Calculated properties

When BaS (Fm-3m) is measured, the highest zone-centre phonon is 150 cm⁻¹ (infrared reflection TO mode). Within LDA, rock-salt barium sulfide (remark: without LO-TO splitting) is found to have a highest Γ-point phonon frequency of 154 1/cm.
Experimentally, LiNbO3 (R-3c) has a volume of 10.29 Å³/atom (diffraction). paraelectric lithium niobate was studied in SevenNet-l3i5+D3(BJ) (machine-learned potential), where its average volume per atom equals 11 Å^3/atom.
Within HSE06@PBE, In$_3$GaTeSe$_3$ [Cm, #8] (+2% uniaxial strain along [001]) is found to have a calculated band gap of 0.7 eV.
Within r2SCAN+rVV10, MgGe$_2$SiO$_5$ [P3m1, #156] is found to have a formation energy of -1.6 eV per atom.
Within SCAN, Zr$_2$HfO$_6$ [I4/mmm, #139] (on the lattice of Zr2TiO6) is found to have a calculated band gap of 4.0 eV.
Si5GeN8 [Pm] was studied in PBEsol, where its length of lattice vector a equals 7.677 angstrom, its b-axis length equals 2.938 angstrom, its lattice parameter c equals 7.701 angstrom, its volumetric mass density equals 3.581 g cm⁻³, its average distance from each atom to its closest neighbor equals 1.742 angstrom and its β angle of the conventional unit cell equals 119.8 deg.
Within PET-MAD-S 1.6 (machine-learned potential), Ag$_5$CuGe$_2$ [Pm, #6] is found to have an average volume per atom of 17 Å^3/atom.
Within PBEsol, lead zirconate (PbZrO$_3$) [Amm2, #38] (at 3 GPa) (remark: without LO-TO splitting) is found to have a highest Γ-point phonon frequency of 578 1/cm.
CuSn$_4$As$_3$ [P$\bar{6}$m2, #187] (on the lattice of CuCd4As3) was studied in PBEsol, where its D(E) averaged from about 0.2 eV below to about 0.2 eV above E$_F$ equals 0.508 states/eV per atom.
Within PBE+D3(BJ), ReSTe [R3m, #160] is found to have a bulk modulus of 55 GPa.
Within LDA, CsCdClI$_2$ [Pmmm, #47] (-1% biaxial strain in the (010) plane) (remark: doubtful) is found to have a conduction-band effective mass of 0.41 m_e.
Within PBE, Sc$_3$GaAl$_2$N$_6$ [Cm, #8] (+3.38% shear strain between [100] and [001]) is found to have a conduction-band effective mass of 1.10 m_e.